Calculated properties

* PbFe2TiO6 (R3, no. 146): GGA-PBEsol cell parameter a 5.256 Å, lattice constant c 14.03 Å, density 6.867 g/cm3, average nearest-neighbor distance 1.982 Å
* rhombohedral BiFeO3 (R3c), -1.5% biaxial strain in the (0001) plane: GGA-PBE cell parameter a 5.534 Å, lattice constant c 14.18 Å, density 8.287 g/cm3, average nearest-neighbor distance 2.019 Å, d_min(Fe–first shell) 1.945 Å, first-shell Fe bond distance (max.) 2.147 Å [experimental value: unstrained BiFeO3 (R3c): density = 8.38 g/cm³ (bulk); unstrained BiFeO3 (rhombohedral perovskite, R3c): a = 5.574, c = 13.858 Å (powder, calcined at 860 C, multiphase sample, XRD Rietveld)]
* Janus SnSSe: PBE+D3(BJ) cell parameter a 3.749 Å, lattice constant c 5.896 Å, density 5.316 g/cm3, average nearest-neighbor distance 2.640 Å
* ordered IrGe0.5Si0.5 (Pmn2_1, no. 31), -2% [100] uniaxial strain: GGA-PBEsol cell parameter a 3.293 Å, lattice parameter b 5.611 Å, lattice constant c 6.332 Å, density 13.77 g/cm3, average nearest-neighbor distance 2.451 Å, d_min(Ge–first shell) 2.475 Å
* NbSSe (R3m, no. 160): PBE+D3(BJ) cell parameter a 3.360 Å, lattice constant c 18.12 Å, density 5.736 g/cm3, average nearest-neighbor distance 2.506 Å, d_min(S–first shell) 2.456 Å, first-shell S bond distance (max.) 2.456 Å
* NdTbCo2O6 (Pmc21): PBE+U cell parameter a 7.671 Å, lattice parameter b 5.281 Å, lattice constant c 5.602 Å
* quartz (SiO2) (P3_221, no. 154), P = 20 GPa: GGA-PBE cell parameter a 4.463 Å, lattice constant c 5.177 Å, density 3.352 g/cm3, average nearest-neighbor distance 1.606 Å, d_min(O–first shell) 1.606 Å, first-shell O bond distance (max.) 1.620 Å [experimental value: SiO2 (P3221) at ambient pressure: a = 4.914, c = 5.406 Å (diffraction); SiO2 (β-quartz (low-temperature form, trigonal), P3121) at ambient pressure: density = 2.65 g/cm³ (293 K)]
* PbBi2RuO6 (Pmm2, no. 25), P = 12 GPa: r2SCAN meta-GGA cell parameter a 3.750 Å, lattice parameter b 6.768 Å, lattice constant c 5.493 Å, density 9.795 g/cm3, average nearest-neighbor distance 2.053 Å, d_min(Ru–first shell) 1.809 Å
* La3Ti2N3O4 (I-4m2), +2% uniaxial strain along [110]: GGA-PBE cell parameter a 3.979 Å, lattice constant c 20.64 Å, density 6.289 g/cm3, average nearest-neighbor distance 2.153 Å, d_min(Ti–first shell) 1.926 Å, first-shell Ti bond distance (max.) 2.004 Å
* GaVO4 (Cmmm, no. 65): r2SCAN meta-GGA cell parameter a 6.270 Å, lattice parameter b 6.564 Å, lattice constant c 2.859 Å, density 5.212 g/cm3, average nearest-neighbor distance 1.874 Å
* ZrHfSiO6 (P2, no. 3), +3% [010] uniaxial strain: GGA-PBEsol cell parameter a 5.633 Å, lattice parameter b 6.577 Å, lattice constant c 5.662 Å, density 3.503 g/cm3, average nearest-neighbor distance 1.769 Å, d_min(Si–first shell) 1.632 Å
* SnSi4CGe4 (R3m), at 1 GPa: GGA-PBEsol cell parameter a 3.816 Å, lattice constant c 47.63 Å, density 4.425 g/cm3, average nearest-neighbor distance 2.310 Å, d_min(Si–first shell) 2.250 Å, first-shell Si bond distance (max.) 2.387 Å